Computed values

In the lab, undoped CdTe (F-43m) shows a band gap of 1.44 eV. With r2SCAN+rVV10, we obtain for Sb(Te) in cinnabar-type cadmium telluride (1 in 12) a calculated largest Eg near the Fermi energy of 0.596 eV and a calculated energy gap between occupied and unoccupied states of 0.000 eV.
Calculations on SnGeSiN4 in Pm, monoclinic with HSEsol yield a calculated largest Eg near the Fermi energy of 2.857 eV and a calculated energy gap between occupied and unoccupied states of 2.857 eV.
With DFT-HSE06, we obtain for N(O) (site 4 of 4) in ordered CuIn0.5Al0.5O2 in P-6m2, hexagonal (12.5% N) a calculated largest Eg near the Fermi energy of 0.395 eV, a calculated energy gap between occupied and unoccupied states of 0.000 eV, a total magnetization of the cell of 1 Bohr magnetons and a maximum local spin moment of 0.422 Bohr magnetons.
With PBEsol+D3(BJ), we obtain for Si(Al) in 3R-copper aluminum oxide (1 in 7) a calculated largest Eg near the Fermi energy of 1.507 eV and a calculated energy gap between occupied and unoccupied states of 0.000 eV.
With DFT-r2SCAN, we obtain for V(Mg) (q = 0) in MgSnP2 in I-42d, tetragonal (32-atom cell) a calculated largest Eg near the Fermi energy of 1.228 eV and a calculated energy gap between occupied and unoccupied states of 0.000 eV.
As measured, In2O3 (R-3c) has an optical gap of 3.7 eV (corundum (α)). With HSE06@PBE, we obtain for corundum-type indium oxide in R-3c, rhombohedral a calculated largest Eg near the Fermi energy of 2.397 eV and a calculated energy gap between occupied and unoccupied states of 2.397 eV.
With HSE06@PBE, we obtain for V(Si) (q = 0) (site 1 of 2) in YSi2TaO8 in I-4m2, tetragonal (36-atom cell) a calculated largest Eg near the Fermi energy of 4.016 eV and a calculated energy gap between occupied and unoccupied states of 4.016 eV.
Experimentally, undoped BaZr0.5Ti0.5O3 (alloy, Pm-3m) has a band gap of 3.3 eV (diffuse reflectance). Calculations on V(O) (q = 0) (next to 2 Zr) in ordered BaZr0.5Ti0.5O3 in P4mm, tetragonal (30-atom cell) with DFT-HSE06 yield a calculated largest Eg near the Fermi energy of 3.353 eV, a calculated energy gap between occupied and unoccupied states of 0.295 eV, a total magnetization of the cell of 0.001 Bohr magnetons and a maximum local spin moment of 0.002 Bohr magnetons.
Measurements on Na2NiAlF7 (phase not stated) find an ordered moment of 1.1 μB (for Ni, 4.2 K, neutron diffraction). With r2SCANh, we obtain for Na2NiAlF7 in Imma a calculated largest Eg near the Fermi energy of 5.357 eV, a calculated energy gap between occupied and unoccupied states of 5.357 eV and a maximum local spin moment of 1.752 Bohr magnetons.
With r2SCAN0, we obtain for a neutral Al vacancy (next to 3 N) in GaAlNP in P3m1 (36-atom cell) a calculated largest Eg near the Fermi energy of 0.236 eV and a calculated energy gap between occupied and unoccupied states of 0.000 eV.
When undoped Hf3N4 (I-43d) is measured, the band gap is 1.8 eV (at an unstated temperature, by x-ray absorption and emission). Calculations on N(i) (q = 0) in cubic hafnium(IV) nitride in I-43d, cubic (28-atom cell) with HSE03 yield a calculated largest Eg near the Fermi energy of 1.361 eV, a calculated energy gap between occupied and unoccupied states of 0.000 eV, a total magnetization of the cell of 0.999 Bohr magnetons and a maximum local spin moment of 0.269 Bohr magnetons.
Calculations on a sheet of ZrSe2 with GFN1-xTB (tight binding) yield a calculated largest Eg near the Fermi energy of 0.684 eV and a calculated energy gap between occupied and unoccupied states of 0.684 eV.
Experiment gives BiTeCl (P63mc) a band gap of 0.77 eV (an absorption edge that doping may raise slightly, at 5 K, by infrared transmission, on thin flakes). Calculations on Li(i) (q = 0) in bismuth tellurochloride in P63mc, hexagonal (under -1% of biaxial strain in the (0001) plane (on the ordered crystal's own axes), 24-atom cell) with PBEsol+D3(BJ) yield a calculated largest Eg near the Fermi energy of 1.143 eV and a calculated energy gap between occupied and unoccupied states of 0.000 eV.
Calculations on ordered InGa0.5Al0.5O3 in P-6m2, hexagonal with DFT-HSE06 yield a calculated largest Eg near the Fermi energy of 3.549 eV and a calculated energy gap between occupied and unoccupied states of 3.549 eV.
With PBE0, we obtain for ordered In0.75Ga0.25Se0.5S0.5 in P3m1, trigonal a calculated largest Eg near the Fermi energy of 2.032 eV and a calculated energy gap between occupied and unoccupied states of 2.032 eV.
Calculations on Zn(Al) in ordered AgGa0.5Al0.5O2 in P-3m1, trigonal (1 in 4) with HSEsol yield a calculated largest Eg near the Fermi energy of 1.755 eV, a calculated energy gap between occupied and unoccupied states of 0.000 eV, a total magnetization of the cell of 1 Bohr magnetons and a maximum local spin moment of 0.094 Bohr magnetons.
Calculations on zirconium germanate in F222, orthorhombic (under +1.5% of biaxial strain in the (110) plane (on the ordered crystal's own axes)) with HSE06+D3(BJ)-ATM yield a calculated largest Eg near the Fermi energy of 4.955 eV and a calculated energy gap between occupied and unoccupied states of 4.955 eV.
Measurements on undoped CsCl (Pm-3m) find a band gap of 8.1 eV. With PBEsol0, we obtain for V(Cs) (q = 0) in rock-salt cesium chloride (32-atom cell) (remark: doubtful: the run may have ended in a false, metastable or unconverged electronic or spin state) a calculated largest Eg near the Fermi energy of 4.198 eV, a calculated energy gap between occupied and unoccupied states of 2.729 eV, a total magnetization of the cell of 0.999 Bohr magnetons and a maximum local spin moment of 0.111 Bohr magnetons.
Calculations on V(Al) (q = 0) in ordered Sc0.25Al0.75N in Pm-3m, cubic (32-atom cell) with DFT-HSE06 (remark: doubtful: the moment doesn't fit the electron count, so bands are partly filled on this k-mesh) yield a calculated largest Eg near the Fermi energy of 2.973 eV, a calculated energy gap between occupied and unoccupied states of 0.000 eV, a total magnetization of the cell of 2.229 Bohr magnetons and a maximum local spin moment of 0.172 Bohr magnetons.
With HSEsol, we obtain for Ga(Te) (q = 0) (next to 3 Ga) in a sheet of ordered Ga0.5Al0.5Te (under -0.8% of biaxial strain in its plane, 36-atom cell) a calculated largest Eg near the Fermi energy of 0.926 eV, a calculated energy gap between occupied and unoccupied states of 0.125 eV and a maximum local spin moment of 0.150 Bohr magnetons.
With HSE06@PBE, we obtain for In3Al5GaN9 in P3 (far pair) a calculated largest Eg near the Fermi energy of 1.600 eV and a calculated energy gap between occupied and unoccupied states of 1.600 eV.
Experiment gives undoped Si3N4 (P31c) an optical gap of 5.6 eV (powder, diffuse reflectance edge). With HSE06@PBE, we obtain for V(N) (q = 0) (site 1 of 4) in α-silicon nitride (28-atom cell) a calculated largest Eg near the Fermi energy of 1.911 eV, a calculated energy gap between occupied and unoccupied states of 1.208 eV, a total magnetization of the cell of 1 Bohr magnetons and a maximum local spin moment of 0.208 Bohr magnetons.
As measured, undoped SiO2 (P42/mnm) has an optical gap of 8.75 eV (single crystal, 290 K, optical absorption threshold). Calculations on H(i) (q = 0) in rutile-type silica (24-atom cell) with DFT (LDA) yield a calculated largest Eg near the Fermi energy of 5.930 eV and a calculated energy gap between occupied and unoccupied states of 0.000 eV.
With optB88-vdW, we obtain for O substituting for N (site 1 of 2) in CaCd2C3N6 in C2/m (5.56% O) a calculated largest Eg near the Fermi energy of 2.279 eV and a calculated energy gap between occupied and unoccupied states of 0.000 eV.